Calculated properties

* Ca$_{3}$P$_{4}$ (Fdd2, no. 43): DFT (r2SCAN) atomic volume 22.4 Å^3/atom
* Yb2W2C3 (C2/m): DFT (r2SCAN) atomic volume 14.7 Å^3/atom
* MgBe$_{2}$Br$_{6}$ (C2/c, no. 15): r2SCAN+rVV10 atomic volume 26.8 Å^3/atom
* NaTl2PbBr5 (Cmc21): r2SCAN+rVV10 atomic volume 32.6 Å^3/atom
* Rb4Cu3Cl10 (I4/mmm): r2SCAN+rVV10 atomic volume 24.0 Å^3/atom
* L21 Ni$_{2}$MnSn: DFT (r2SCAN) atomic volume 13.6 Å^3/atom; vs observed: volume = 13.85 Å³/atom (diffraction)
* Mo$_{3}$Ga$_{8}$ (C2/m, no. 12): DFT (r2SCAN) atomic volume 15.0 Å^3/atom
* Na3EuI6 (C2): r2SCAN+rVV10 atomic volume 37.9 Å^3/atom
* ZrCo$_{5}$ (P6/mmm, no. 191): DFT (r2SCAN) atomic volume 12.9 Å^3/atom
* ZrFe$_{2}$SiP (I4mm, no. 107): DFT (r2SCAN) atomic volume 13.2 Å^3/atom
* Hf3Zn2In (P4/mmm): DFT (r2SCAN) atomic volume 18.9 Å^3/atom
* CoNi$_{4}$Pt$_{7}$ (P-1, no. 2): DFT (r2SCAN) atomic volume 13.6 Å^3/atom
* Rb$_{2}$Rh(IO$_{3}$)$_{6}$ (R-3, no. 148): DFT (r2SCAN) atomic volume 16.0 Å^3/atom
* C$_{13}$H$_{13}$IO$_{4}$S (P-1, no. 2): r2SCAN+rVV10 atomic volume 10.6 Å^3/atom
* BaRh$_{2}$Bi$_{2}$ (P2$_{1}$/m, no. 11): r2SCAN+rVV10 atomic volume 24.7 Å^3/atom
* Mn6Ga5 (C2/m): DFT (r2SCAN) atomic volume 14.8 Å^3/atom
* ordered Sr$_{0.5}$Ca$_{0.5}$AgAs (P-3m1, no. 164): DFT (r2SCAN) atomic volume 23.6 Å^3/atom
* HfPdAl (P-62c, no. 190): DFT (r2SCAN) atomic volume 17.3 Å^3/atom
* Sc$_{6}$P$_{5}$Cl (C2/m, no. 12): DFT (r2SCAN) atomic volume 18.9 Å^3/atom
* PmSnSbO6 (P-31c): DFT (r2SCAN) atomic volume 13.7 Å^3/atom
* PuTiCl$_{6}$ (C2/m, no. 12): r2SCAN+U+rVV10 atomic volume 26.4 Å^3/atom
* K$_{2}$CuBr$_{2}$Cl$_{2}$ (Fmmm, no. 69): r2SCAN+U+rVV10 atomic volume 29.8 Å^3/atom
* Fe3Rh (P4/mmm): DFT (r2SCAN) atomic volume 12.6 Å^3/atom
* Li$_{4}$PbCu$_{3}$F$_{12}$ (Im-3, no. 204): DFT (r2SCAN) atomic volume 10.3 Å^3/atom